MACE-MPA-0 (machine-learned potential) predicts that Nb3TiO8 (C2/m) has a shear modulus (Hill average) of 71.52 GPa and a Young's modulus (Hill average) of 192.9 GPa. PET-OMat-S (machine-learned potential) predicts that Cd7ZnTe8 (P3m1) has a shear modulus (Hill average) of 13.30 GPa, a Young's modulus (Hill average) of 35.35 GPa, an elastic constant C11 of 52.91 GPa, an elastic constant C12 of 27.58 GPa, an elastic constant C13 of 22.05 GPa and an elastic constant C33 of 60.24 GPa. MACE-MPA-0 (machine-learned potential) gives ordered SrHf0.5Ti0.5O3 (Amm2) a shear modulus (Hill average) of 78.71 GPa, a Young's modulus (Hill average) of 197.5 GPa, a Poisson's ratio (Hill average) of 0.255, a longitudinal speed of sound in a polycrystal of 6.237 km/s, a transverse speed of sound in a polycrystal of 3.578 km/s and an elastic Debye temperature of 497.7 K. PBEsol predicts that C3Si (P-4m2) has a shear modulus (Hill average) of 263.9 GPa, a Young's modulus (Hill average) of 607.1 GPa, an elastic constant C11 of 655.5 GPa, an elastic constant C12 of 25.30 GPa and an elastic constant C13 of 143.5 GPa. MACE-MPA-0+D3(BJ) (machine-learned potential) predicts that ordered Ga4Sn0.5Ge0.5O8 (P-1) has a shear modulus (Hill average) of 67.92 GPa, a Young's modulus (Hill average) of 176.5 GPa, a Poisson's ratio (Hill average) of 0.299, a longitudinal speed of sound in a polycrystal of 6.503 km/s, a transverse speed of sound in a polycrystal of 3.481 km/s and an elastic Debye temperature of 513.5 K. PBEsol predicts that ordered Sn0.25Si0.25Ge0.5 (P-4m2) has a shear modulus (Hill average) of 40.20 GPa, a Young's modulus (Hill average) of 99.63 GPa, an elastic constant C11 of 121.3 GPa, an elastic constant C12 of 26.49 GPa, an elastic constant C13 of 43.33 GPa and an elastic constant C33 of 104.2 GPa. In the lab, unstrained CaTiO3 (perovskite, Pnma) shows a shear modulus of 104 GPa. MACE-MPA-0 (machine-learned potential) gives CaTiO3 (Pm-3m) (on the lattice of PbTiO3) a shear modulus (Hill average) of 83.99 GPa, a Young's modulus (Hill average) of 209.0 GPa, an elastic constant C11 of 244.3 GPa, an elastic constant C12 of 82.01 GPa and an elastic constant C44 of 85.94 GPa. PET-MAD-S 1.6 (machine-learned potential) gives In4ScAlN6 (P3m1) a shear modulus (Hill average) of 57.96 GPa, a Young's modulus (Hill average) of 153.7 GPa, an elastic constant C11 of 229.7 GPa, an elastic constant C12 of 108.8 GPa, an elastic constant C13 of 100.8 GPa and an elastic constant C33 of 245.4 GPa. GFN1-xTB (tight binding) gives Co3Ni5Si3Ge (Pm) a shear modulus (Hill average) of 34.40 GPa, a Young's modulus (Hill average) of 92.70 GPa, a Poisson's ratio (Hill average) of 0.347, a longitudinal speed of sound in a polycrystal of 4.402 km/s, a transverse speed of sound in a polycrystal of 2.129 km/s and an elastic Debye temperature of 316.2 K. MACE-MPA-0+D3(BJ) (machine-learned potential) gives ordered Cd0.5Zn0.5Al2O4 (F-43m) a shear modulus (Hill average) of 77.17 GPa, a Young's modulus (Hill average) of 203.6 GPa, an elastic constant C11 of 245.6 GPa, an elastic constant C12 of 159.1 GPa, an elastic constant C44 of 113.7 GPa and a Poisson's ratio (Hill average) of 0.319. As measured, Ru (P63/mmc) has a Young's modulus of 414 GPa (annealed). As measured, Ru (hcp, P63/mmc) has a shear modulus of 173 GPa (298 K, annealed) and a Poisson's ratio of 0.25 (298 K, annealed). GFN1-xTB (tight binding) gives fcc Ru a shear modulus (Hill average) of 150.9 GPa, a Young's modulus (Hill average) of 366.3 GPa, an elastic constant C11 of 347.1 GPa, an elastic constant C12 of 146.8 GPa, an elastic constant C44 of 198.6 GPa and a Poisson's ratio (Hill average) of 0.214. Experiment gives PbSe (Fm-3m) a shear modulus of 26.2 GPa (isotropic average of measured elastic constants), a Young's modulus of 66.9 GPa (clausthalite), a C11 of 123.7 GPa (300 K), a C12 of 19.3 GPa (300 K) and a C44 of 16.42 GPa (rock salt, 195.8 K). LDA predicts that rock salt PbSe (Fm-3m) has a shear modulus (Hill average) of 33.02 GPa, a Young's modulus (Hill average) of 83.47 GPa, an elastic constant C11 of 152.3 GPa, an elastic constant C12 of 12.20 GPa and an elastic constant C44 of 18.89 GPa. PBE gives ordered Mg0.5Hg0.5Se (P-4m2) (on the lattice of CdHgSe2) a shear modulus (Hill average) of 15.41 GPa, a Young's modulus (Hill average) of 40.18 GPa, an elastic constant C11 of 60.28 GPa, an elastic constant C12 of 15.79 GPa and an elastic constant C13 of 27.32 GPa. r²SCAN gives Y3GaP4 (Pm-3m) a shear modulus (Hill average) of 47.26 GPa, a Young's modulus (Hill average) of 119.7 GPa, an elastic constant C11 of 186.7 GPa, an elastic constant C12 of 34.94 GPa, an elastic constant C44 of 34.09 GPa and a Poisson's ratio (Hill average) of 0.267. PBEsol+D3(BJ) predicts that ordered CdSe0.5Te0.5 (P3m1) has a shear modulus (Hill average) of 10.01 GPa, a Young's modulus (Hill average) of 28.30 GPa and an energy relative to the R3m structure of 1.83 meV/atom. PBE gives HgCd2SeTe2 (I-4m2) (remark: doubtful) a shear modulus (Hill average) of 12.95 GPa, a Young's modulus (Hill average) of 34.87 GPa, an elastic constant C11 of 58.80 GPa, an elastic constant C12 of 23.12 GPa, an elastic constant C13 of 32.18 GPa and an elastic constant C33 of 47.37 GPa. MACE-MPA-0 (machine-learned potential) predicts that Sr2ZrPbO6 (P4/mmm) has a shear modulus (Hill average) of 69.55 GPa, a Young's modulus (Hill average) of 177.3 GPa, an elastic constant C11 of 220.3 GPa, an elastic constant C12 of 105.0 GPa, an elastic constant C13 of 67.55 GPa and an elastic constant C33 of 258.5 GPa. PET-OMat-S (machine-learned potential) predicts that InGa2As2Sb (Imm2) has a shear modulus (Hill average) of 28.07 GPa, a Young's modulus (Hill average) of 70.80 GPa, a Poisson's ratio (Hill average) of 0.261, a Vickers hardness (empirical estimate) of 4.238 GPa, a longitudinal speed of sound in a polycrystal of 4.064 km/s and a transverse speed of sound in a polycrystal of 2.310 km/s. PET-OMat-S (machine-learned potential) gives Sr2SnMnO6 (P4/mmm) (remark: not the ground state) a shear modulus (Hill average) of 88.44 GPa, a Young's modulus (Hill average) of 217.4 GPa, an elastic constant C11 of 254.5 GPa, an elastic constant C12 of 71.44 GPa, an elastic constant C13 of 69.67 GPa and an elastic constant C33 of 274.7 GPa. SevenNet-0 (machine-learned potential) gives TiNbO4 (P21/c) a shear modulus (Hill average) of 80.59 GPa and a Young's modulus (Hill average) of 218.3 GPa. PET-OMat-S (machine-learned potential) gives Cs4GaVAs4 (I222) a shear modulus (Hill average) of 7.34 GPa and a Young's modulus (Hill average) of 19.00 GPa. MACE-MPA-0 (machine-learned potential) predicts that ordered Ga0.5Al0.5Sb0.75As0.25 (R3m) has a shear modulus (Hill average) of 25.90 GPa, a Young's modulus (Hill average) of 66.63 GPa, an elastic constant C11 of 91.47 GPa, an elastic constant C12 of 34.45 GPa, an elastic constant C13 of 28.94 GPa and an elastic constant C33 of 100.5 GPa. PET-OMAD-S (machine-learned potential) gives Hf5Zr2N7 (C2/m) a shear modulus (Hill average) of 149.8 GPa, a Young's modulus (Hill average) of 376.8 GPa, a Poisson's ratio (Hill average) of 0.258, a longitudinal speed of sound in a polycrystal of 6.156 km/s, a transverse speed of sound in a polycrystal of 3.517 km/s and an elastic Debye temperature of 515.6 K. PET-OMat-S (machine-learned potential) gives γ′-Fe4C (Pm-3m) a shear modulus (Hill average) of 47.18 GPa, a Young's modulus (Hill average) of 131.2 GPa, an elastic constant C11 of 314.1 GPa, an elastic constant C12 of 143.6 GPa and an elastic constant C44 of 31.05 GPa.